Formula  Symmetry  Case  Method  Calculated band gap [eV]  experiment
rhombohedral Rh-Pt-Ti-Al compound Rh₂PtTi₂Al₂  R3m  m/n superlattice, m = 1, n = 1  r2SCAN-L  0.4  -
InTe  P63/mmc  -  DFT-LDA  0.0  InTe (I4/mcm): band gap = 0.22 eV (polycrystal, optical absorption)
trigonal BaGaSb (barium gallium antimonide)  P3m1  -  AK13  0.5  -
monoclinic ordered TiNiSi₀.₅Ge₀.₅  P2₁/m  m/n superlattice, m = 2, n = 2  r2SCAN+rVV10  0.0  -
Hf2ZrTiN2  Pm  1 + 1 superlattice  HSE  0.0  -
monoclinic ZrTiGaC (zirconium titanium gallium carbide)  Pm  m/n superlattice, m = 2, n = 2  GGA-PBEsol  0.0  -
monoclinic B₄SbAsP₂  Pm  m/n superlattice, m = 2, n = 2  HSE  0.9  -
tetragonal ordered TlAgSe₀.₅S₀.₅  P4mm  m/n superlattice, m = 1, n = 1  DFT-LDA  0.2  -
hexagonal nickel germanide (NiGe)  P6/mmm  -  optB86b-vdW  0.0  -
MgAlGaSe4  P2  2 + 2 superlattice  HSE  2.6  -
orthorhombic tin antimonide (SnSb)  Pmma  m/n superlattice, m = 3, n = 3  OFR2  0.0  SnSb (alloy, R-3m): band gap = 0 eV (metallic, no gap)
monoclinic ordered Mg₀.₇₅Zn₀.₂₅Se₀.₅S₀.₅  Pm  m/n superlattice, m = 2, n = 2  evGW@r2SCAN  4.4  -
Zn2Cd2S2SeTe  C2  1 + 1 superlattice  mTASK  2.6  -
trigonal discandium carbide (Sc₂C)  P3̄m1  -  HSE  0.0  -
rhombohedral Zr-Ta-Ir compound Zr₃Ta₃Ir₂  R32  -  HSE  0.0  -
tetragonal Fe-Pt-Co compound Fe₂Pt₃Co  P4/mmm  -  GGA-PBEsol  0.0  -
Rh3Ir  P63/mmc  -  LDA (VWN)  0.0  -
LaAg2In2  I4/mmm  -  DFT-LDA  0.0  -
PbZnSeTe  -  sheet, 180°-twisted bilayer with Se in the hollow position  HSE06+D3  1.5  -
orthorhombic CoPdSi₂ (cobalt palladium silicide)  Pmn2₁  m/n superlattice, m = 2, n = 2  HSE12  0.0  -
HfVSe4  P-3m1  2 + 2 superlattice  PBEsol+DMFT  0.0  -
tetragonal Co-In compound CoIn₂  I4/mcm  -  PBEsol+DMFT  0.0  -
monoclinic HfTaTeSSe₂  Pm  m/n superlattice, m = 2, n = 2  HSE  0.0  -
orthorhombic Nb-V-Fe compound NbVFe  Pmmn  m/n superlattice, m = 2, n = 2  DFT-LDA  0.0  -
hexagonal Ti-Pt-In compound TiPtIn  P6₃/mmc  -  HSE  0.0  -
Ta2Zr2In2AlGa  P4mm  3 + 3 superlattice  r²SCAN  0.0  -
CsCN  R3m  -  r²SCAN  5.1  -
Ag3Pt  Pm-3m  -  HSE  0.0  -
tetragonal Mg-Ta-Pt compound Mg₂TaPt₃  P4/mmm  -  r2SCAN+SOC  0.0  -
Nb2Ti2MoWCo2  P4mm  1 + 1 superlattice  DFT-LDA  0.0  -
cubic Li-Ru-Ni-Ga compound LiRuNiGa  F4̄3m  -  WC  0.0  -
hexagonal Nb-Ta-Al compound NbTaAl  P6₃/mmc  -  GGA-PBEsol  0.0  -